Pb3Te2Br2 in C2/m was studied in r2SCAN+rVV10, where its formation energy equals -0.68 eV/atom. Within r²SCAN, LiCuBr<sub>2</sub> (lithium copper bromide) in I-42d, #122 is found to have a formation energy of -1.03 eV/atom. Within r²SCAN, TaCuB<sub>4</sub> (tantalum copper boride) in P6/mmm, #191 is found to have a formation energy of -0.18 eV/atom. LiGe (lithium germanide) in I4<sub>1</sub>/amd, #141 was studied in r²SCAN, where its formation energy equals -0.19 eV/atom. Within r2SCAN+rVV10, Cs2ZnBrF3 in P4mm is found to have a formation energy of -2.53 eV/atom. Within r2SCAN+rVV10, SiAs (silicon arsenide) in P6<sub>3</sub>/mmc, #194 is found to have a formation energy of -0.10 eV/atom. Within r2SCAN+D4, GePSeS<sub>2</sub> in P2<sub>1</sub>/c, #14 is found to have a formation energy of -0.24 eV/atom. Li<sub>7</sub>B<sub>2</sub> (lithium boride) in Cmmm, #65 was studied in r²SCAN, where its formation energy equals -0.08 eV/atom. HfTa<sub>2</sub>Os<sub>2</sub> intermetallic in I4/mmm, #139 was studied in r²SCAN, where its formation energy equals -0.50 eV/atom. Within r²SCAN, RbInMo<sub>2</sub>O<sub>8</sub> (rubidium indium molybdate) in R-3, #148 is found to have a formation energy of -2.12 eV/atom. Within r²SCAN, VCuP (vanadium copper phosphide) in Pnma, #62 is found to have a formation energy of -0.47 eV/atom. MgPd<sub>2</sub>H<sub>2</sub> (magnesium palladium hydride) in I4/mmm, #139 was studied in r²SCAN, where its formation energy equals -0.27 eV/atom. Experimentally, Hg2Br2 (I4/mmm) has a formation enthalpy of -206.9 kJ/mol, or -0.5361 eV/atom (compiled standard thermodynamic table). Within optB86b-vdW, HgBr (mercurous bromide) in R-3m, #166 is found to have a formation energy of -0.32 eV/atom. Measurements on Sc(OH)3 (Im-3) find a formation enthalpy of -1363.6 kJ/mol (298 K). ScO(OH)·H2O in Pmn21 was studied in r2SCAN+D4, where its formation energy equals -2.01 eV/atom. Sr<sub>3</sub>As<sub>10</sub>P<sub>4</sub> in P2<sub>1</sub>/c, #14 was studied in r2SCAN+rVV10, where its formation energy equals -0.51 eV/atom. Within r2SCAN+rVV10, Tl<sub>3</sub>HgBr<sub>5</sub> (thallium mercury bromide) in P4/mmm, #123 is found to have a formation energy of -0.81 eV/atom. BiLaO<sub>2</sub>Se in I4mm, #107 (spin-restricted) was studied in r²SCAN, where its formation energy equals -2.22 eV/atom. Within GGA-PBE, MgZr2ON2 in I4/mmm is found to have a formation energy of -1.94 eV/atom. BaTeO<sub>3</sub> (barium tellurite) in R3c, #161 was studied in r²SCAN, where its formation energy equals -2.05 eV/atom. Within GGA-PBE, SnI<sub>2</sub>Cl<sub>4</sub> in C222, #21 is found to have a formation energy of -0.69 eV/atom. Within r²SCAN, CuZrN2 in P63/mmc is found to have a formation energy of -0.66 eV/atom. elpasolite Cs2NaLaBr6 in Fm-3m was studied in r2SCAN+rVV10, where its formation energy equals -2.11 eV/atom. Within r²SCAN, Li2GeWN4 in Pmn21 is found to have a formation energy of -0.62 eV/atom. Within r²SCAN, LiAsF<sub>6</sub> (lithium hexafluoroarsenate) in R-3, #148 is found to have a formation energy of -2.59 eV/atom.